[PBE] NaLiZrMoO6 (space group R3, rhombohedral), in the unit cell of NaLiTiMoO6: calculated smallest direct gap = 2.541 eV
[LDA] PbSiGe2 (space group F-43m, cubic) (remark: doubtful: it includes the strain energy of another functional's geometry): energy of formation = 0.26 eV per atom
[PBEsol] Sr4ZrTi3O12 (space group Pmmm), +1% biaxial strain in the (010) plane, other dimensions held: energy relative to the unstrained cell = 2.889 meV/atom, mean in-plane stress, positive in tension = 4.037 GPa
[GW (G₀W₀@PBE)] WMoSeTe3 (space group P3m1, trigonal), P = 2 GPa (remark: doubtful): calculated smallest direct gap = 1.157 eV
[PBEsol] Sn3S4Se2, ultrathin sheet, +1.5% in-plane uniaxial strain perpendicular to the shortest lattice vector, other dimensions fixed: ionization potential = 6.17 eV
[LDA] Zn2SSe (space group P3m1, trigonal): volume = 20.2 Å³ per atom
[GFN1-xTB (tight binding)] Ga5AlAs6 (space group P3m1, trigonal), -1.6% axial strain in the [1-100] direction: energy relative to the unstrained cell = 1.138 meV/atom, uniaxial stress, positive in tension = -1.054 GPa
[r²SCAN] La4Y2O9 (space group C2/m, monoclinic), biaxially strained by -2.25% in the (100) plane, cell otherwise fixed: hole mass (harmonic mean over directions) = 1.583 m_e, energy relative to the unstrained cell = 17.38 meV/atom, mean in-plane stress, positive in tension = -8.162 GPa
[r²SCAN] TlCrS2O8 (space group P321, trigonal): calculated gap between filled and empty bands at the mesh's k-points, which can be wider than the band gap (0 if under 0.1 eV) = 2.42 eV
[HSE06] GaAlO3 (space group R-3c, rhombohedral): calculated band gap = 4.83 eV [experiment: GaAlO3 (alloy, R-3c): band gap 6.45 eV (film, XPS energy-loss onset)]
[PBEsol+D3] Hg2SSe (space group P-4m2, tetragonal), -0.5% biaxial strain parallel to (001): lowest optical phonon at the zone centre (negative if imaginary) = 21.21 cm⁻¹
[LDA] Ba2TiNbSe6 (space group P-3m1): calculated band gap = 0.00 eV
[r²SCAN] LaSi2NbO8 (space group I-4m2, tetragonal), in the unit cell of YSi2NbO8: calculated smallest direct gap = 2.849 eV
[PBEsol] layered hexagonal aluminium nitride, +1.5% biaxial strain parallel to (10-10): volume = 9.9 Å³ per atom [experiment: unstrained AlN (P63mc): volume 10.43 Å³/atom (diffraction)]
[optB88-vdW] BaCaTi2O6 (space group Fm-3m, cubic), +1.5% biaxial strain parallel to (111) (remark: doubtful: the result may have an error that comes from the set-up or the analysis): mean electron mass = 0.58 electron masses
[PBE+D3(BJ)] Re4S5Se3 (space group P3m1, trigonal): energy of formation = -0.27 eV per atom
[PBE] V6GeSi (space group Pm-3, cubic), +2.4% [001] uniaxial strain, lateral dimensions fixed (remark: doubtful): energy relative to the unstrained cell = 5.801 meV/atom
[PBEsol] Cd3Se2Te (space group P3m1, trigonal), +2.25% [0001] uniaxial strain, lateral dimensions fixed: calculated band gap = 0.00 eV
[r2SCAN+rVV10] SnZnS2 (space group R-3m), +3% uniaxial strain along [0001]: calculated smallest direct gap = 1.444 eV
[PET-OMat-S (machine-learned potential)] Y3Sc3FeSb2 (space group Amm2, orthorhombic), +2% [010] uniaxial strain, lateral dimensions fixed: energy relative to the unstrained cell = 2.613 meV/atom, uniaxial stress, positive in tension = 1.688 GPa
[PBE] Ni3Cd2Si3P6 (space group I-43m, cubic): energy of formation = -0.07 eV per atom
[PBEsol] Hf2Au3Ga3 (space group Amm2, orthorhombic): energy of formation = -0.42 eV per atom
[vdW-DF-cx] Nb3Rh (space group Pm-3n, cubic): density of states within about 0.2 eV of the Fermi level = 0.786 states/eV per atom
[PET-OMAD-S (machine-learned potential)] Ga6AlAs7 (space group R3m, rhombohedral), -1.5% axial strain in the [1-100] direction: energy relative to the unstrained cell = 1.557 meV/atom, uniaxial stress, positive in tension = -1.466 GPa
[LDA] WMoS2Se2, ultrathin sheet, biaxially strained in plane by +0.75%: ionization potential = 5.69 eV
[LDA] B3 aluminium antimonide, -3.6% biaxial strain parallel to (001): volume = 27.4 Å³ per atom [experiment: unstrained AlSb (F-43m): volume 28.86 Å³/atom (diffraction)]
[LAK] YScAl2N4 (space group Pmm2), -2.25% biaxial strain in the (100) plane, other dimensions held: hole mass (harmonic mean over directions) = 0.496 m_e
[PBEsol] CuPt-ordered InGaP2, biaxially strained by +3% in the (0001) plane, cell otherwise fixed (remark: without LO-TO splitting): top optical phonon = 332 cm⁻¹ [experiment: unstrained InGaP2 (alloy, F-43m): highest zone-centre phonon 372 cm⁻¹ (infrared transmission)]
[PBEsol] rhombohedral iron trifluoride, [11-20]–[1-100] shear strain: +1.12% (remark: doubtful): hole mass (harmonic mean over directions) = 1.317 m_e
[PBE] KTlIn2C2 (space group P-6m2): density of states within about 0.2 eV of the Fermi level = 0.225 states/eV per atom
[vdW-DF2] AgH4BiO4 (space group P2/m, monoclinic): calculated band gap = 1.10 eV
[MACE-MPA-0 (machine-learned potential)] Ba3RhTaO7 (space group I4mm): volume = 15.6 Å³ per atom